Computed values

Experimentally, EuMnO3 (Pnma) has a = 5.866, b = 7.448, c = 5.34 Å (diffraction, on the paper's own axes). Calculations on orthorhombic EuMnO3 (europium manganese oxide) in Pnma with BLYP yield a cell length a of 5.546 Å, a lattice constant b of 7.767 Å and a c of 5.479 Å. In experiments on Fe2SiO4 (Pnma), the volume is 11.01 Å³/atom (diffraction). Calculations on α-Fe2SiO4 with LAK yield an average volume per atom of 11 Å³/atom. Experiment gives Pd (Fm-3m) a C44 of 71.37 GPa (single crystal, 293 K, ultrasonic). With PBEsol, we obtain for Pd an elastic stiffness constant C33 of 247 GPa, an elastic stiffness constant C44 of 73.3 GPa and an elastic stiffness constant C66 of 73.3 GPa. Experimentally, LaC2 (I4/mmm) has a volume of 16.95 Å³/atom (diffraction). Calculations on CaC2-type LaC2 with vdW-DF3-opt2 yield an average volume per atom of 17 Å³/atom.